Simulation summary

Q: What does SevenNet-l3i5 (machine-learned potential) give for NiAs-type CrSb (at 10 GPa)?
A: The atomic volume is 18.7 Å³ per atom.
In experiments on CrSb (P63/mmc) at ambient pressure, the volume is 19.88 Å³/atom (diffraction).

Task: estimate the GGA-PBEsol result for MgIn (Pm-3m).
Answer: atomic volume 22.7 Å³ per atom
As measured, MgIn (P4/mmm) has a volume of 23.03 Å³/atom (diffraction).